DFT results

Ta$_{2}$WN$_{3}$ (P$\bar{6}$, No. 174)
functional: PET-OMAD-S (machine-learned potential)
lowest Γ-point phonon frequency excluding acoustic modes (imaginary reported as negative): 151.9 cm⁻¹

In4Cl3Br (P4/mmm), at 3 GPa
functional: GGA-PBEsol
computed electronic band gap: 0.41 eV

TaNbO$_{5}$ (Pm, No. 6), under uniaxial strain of +1.5% in the [001] direction
functional: GGA-PBE
remark: doubtful
average electron effective mass: 0.65 m_e

CaMn2S3 (P-3m1)
functional: r²SCAN
volume per atom: 19.3 A^3/atom

NaLiNb$_{2}$O$_{6}$ (R3, No. 146)
functional: HSE06@PBE
computed lowest direct band-gap energy E$_{dir}$: 5.159 eV

Nb$_{4}$C$_{3}$Si MAX phase
functional: r²SCAN
computed electronic band gap: 0.00 eV

rock-salt indium(III) nitride (Fm$\bar{3}$m, No. 225)
functional: GGA-PBE
density of states within about 0.2 eV of the Fermi energy: 0.026 states/eV per atom
G$_{H}$: 96.37 GPa
E$_{VRH}$: 239.3 GPa
Poisson's ratio (Hill): 0.242
polycrystalline P-wave velocity: 5.946 km s⁻¹
transverse sound velocity v$_{t}$ of the polycrystalline aggregate: 3.470 km s⁻¹

Li$_{2}$TaSe$_{2}$ (P$\bar{4}$m2, No. 115)
functional: SevenNet-0 (machine-learned potential)
remark: without LO-TO splitting
highest optical phonon frequency at Γ: 484 cm⁻¹

Pb$_{2}$SbNbO$_{6}$ (Pmm2, No. 25)
functional: TPSS
computed lowest direct band-gap energy E$_{dir}$: 1.340 eV

Si$_{3}$N$_{4}$ (trisilicon tetranitride) (Fd$\bar{3}$m, No. 227), in the Ge$_{3}$N$_{4}$ lattice
functional: HSE06@PBE
computed lowest direct band-gap energy E$_{dir}$: 4.016 eV
experiment: unstrained Si3N4 (cubic spinel, Fd-3m): band gap = 4.8 eV (powder, soft X-ray absorption and emission spectroscopy)

FeCo$_{2}$Ni (P4/mmm, No. 123)
functional: EAM (force field)
G$_{H}$: 57.16 GPa
E$_{VRH}$: 153.4 GPa
elastic tensor component C$_{11}$: 192.1 GPa
elastic tensor component C$_{12}$: 144.9 GPa
elastic tensor component C$_{13}$: 146.8 GPa
elastic tensor component C$_{33}$: 190.2 GPa

thortveitite-type dicalcium diarsenate
functional: GGA-PBE
average electron effective mass: 0.54 m_e

HfTi3CN3 (Amm2)
functional: GGA-PBEsol
formation energy: -1.72 eV per atom

ordered Ga$_{0.125}$Al$_{0.875}$N (Cm, No. 8), under an applied pressure of 7.5 GPa
functional: CHGNet 0.3.0 (machine-learned potential)
volume per atom: 10.4 A^3/atom

ScPb$_{2}$NbO$_{6}$ (P4/mmm, No. 123)
functional: GGA-PBEsol
remark: doubtful
average electron effective mass: 0.43 m_e

rhombohedral BFO, under an applied pressure of 1.5 GPa
functional: PBEsol+U
computed lowest direct band-gap energy E$_{dir}$: 2.272 eV

orthorhombic perovskite barium titanium oxide
functional: GGA-PBEsol
lowest Γ-point phonon frequency excluding acoustic modes (imaginary reported as negative): -77.75 cm⁻¹
direction-averaged optical dielectric constant: 6.025
n$_{∞}$ (orientational average): 2.455
experiment: refractive index = 2.395 (orthorhombic, at 589 nm, least principal value); BaTiO3 (P4mm): electronic permittivity = 5.76 (square of refractive index)

cadmium thiochromite thiospinel, spin-restricted
functional: GGA-PBEsol
volume per atom: 17.5 A^3/atom
experiment: CdCr2S4 (Fd-3m): volume = 19.05 Å³/atom (diffraction)

Li$_{2}$CoRhO$_{4}$ (C2/m, No. 12)
functional: LDA
remark: doubtful: it includes the strain energy of another functional's geometry
formation energy: -1.61 eV per atom

Ca2Cu (Pnma)
functional: PET-OMat-S (machine-learned potential)
volume per atom: 30.1 A^3/atom

NbMoS$_{4}$ (P$\bar{6}$m2, No. 187), under uniaxial strain of +1% in the [11$\bar{2}$0] direction
functional: PBE+D3(BJ)
average Poisson strain: -0.186 %

hexagonal lanthanum(III) oxide (P$\bar{3}$m1, No. 164)
functional: CHGNet 0.3.0 (machine-learned potential)
elastic tensor component C$_{44}$: 35.05 GPa
Poisson's ratio (Hill): 0.428
polycrystalline P-wave velocity: 4.602 km s⁻¹
transverse sound velocity v$_{t}$ of the polycrystalline aggregate: 1.636 km s⁻¹
Debye temperature derived from elastic moduli: 216.5 K
experiment: Debye temperature = 433 K

C (carbon) (P4$_{3}$2$_{1}$2, No. 96)
functional: AIREBO (force field)
remark: doubtful: it relaxed to a cell whose proportions differ from the given one's by over 8%
volume per atom: 6.0 A^3/atom
experiment: C (Fd-3m): volume = 5.67 Å³/atom (293 K, diffraction)

LuYTa$_{2}$O$_{8}$ (C2, No. 5)
functional: GGA-PBEsol
Debye temperature derived from elastic moduli: 432.9 K